RbKCdS<sub>2</sub> (space group I-4m2) | hybrid DFT (HSE06) | atomic volume: 31 A^3/atom
stannite Cu<sub>2</sub>ZnSnS<sub>4</sub>, +0.75% axial strain in the [100] direction | DFT (r2SCAN) | atomic volume: 20 A^3/atom; vs measured: unstrained Cu2ZnSnS4 (I-4): volume 20.02 Å³/atom (293 K, diffraction)
YPt<sub>6</sub>B<sub>2</sub> (space group P6/mmm) | DFT (PBEsol) | atomic volume: 16 A^3/atom
Lu<sub>2</sub>Si<sub>2</sub>O<sub>7</sub> (space group C2/m), +3% equibiaxial strain in (100) | PET-MAD-S 1.6 (machine-learned potential) | atomic volume: 13 A^3/atom; vs measured: unstrained Lu2Si2O7 (C2/m): volume 12.51 Å³/atom (293 K, diffraction)
B<sub>3</sub>AlAsSb<sub>3</sub> (space group R3m) | HSEsol | atomic volume: 19 A^3/atom
Al<sub>4</sub>GaP<sub>3</sub>Se<sub>3</sub> (space group Pmm2) | hybrid DFT (HSE06) | atomic volume: 23 A^3/atom
SiBiSe<sub>3</sub> (space group R-3) | HSE06+D3(BJ) | atomic volume: 26 A^3/atom
Be<sub>2</sub>Si<sub>2</sub>AsP<sub>3</sub> (space group C2) | DFT (PBEsol) | atomic volume: 17 A^3/atom
SrAl<sub>2</sub>Te<sub>4</sub> (space group I422), -2.25% equibiaxial strain in (001) | WC | atomic volume: 31 A^3/atom
CsInMo<sub>2</sub>O<sub>8</sub> (space group P-3m1) | DFT (PBEsol) | atomic volume: 20 A^3/atom
Sn2CGe (space group P3m1) | DFT-LDA | atomic volume: 21 A^3/atom
SrTiF<sub>5</sub> (space group C2/c), P = 1.5 GPa | PET-OMat-S (machine-learned potential) | atomic volume: 17 A^3/atom
LaZn3Al (space group I4mm) | DFT (r2SCAN) | atomic volume: 20 A^3/atom
Zn<sub>6</sub>Se<sub>5</sub>Te (space group P3m1) | r2SCAN+rVV10 | atomic volume: 23 A^3/atom
PbHfO3 (space group R-3) | DFT (PBEsol) | atomic volume: 16 A^3/atom; vs measured: PbHfO3 (Pbam): volume 14.12 Å³/atom (diffraction)
TaNb2Mn3Co3Ga3 (space group Imm2) | DFT (r2SCAN) | atomic volume: 13 A^3/atom
CdSiF<sub>6</sub> (space group R-3) | DFT (r2SCAN) | atomic volume: 12 A^3/atom
NaK<sub>2</sub>Br<sub>3</sub> (space group I4/mmm) | DFT-LDA | atomic volume: 30 A^3/atom
Ta<sub>5</sub>Mo<sub>2</sub> (space group R-3m) | DFT-LDA | atomic volume: 17 A^3/atom
SbAsTeSe<sub>2</sub> (space group Cm) | r2SCAN+rVV10 | atomic volume: 28 A^3/atom
YNbO4 (space group Cmmm) | MACE-MPA-0 (machine-learned potential) | atomic volume: 14 A^3/atom; vs measured: YNbO4 (C2/c): volume 12.36 Å³/atom (diffraction)
B<sub>4</sub>P<sub>2</sub>AsSb (space group P-4m2) | rev-vdW-DF2 | atomic volume: 14 A^3/atom
YRu2GeSi (space group I4mm), +1% biaxial strain in the (001) plane | rMS-RPBEl | atomic volume: 17 A^3/atom
GeSn6C (space group P3m1), +1.2% biaxial strain in the (0001) plane | DFT (r2SCAN) | atomic volume: 29 A^3/atom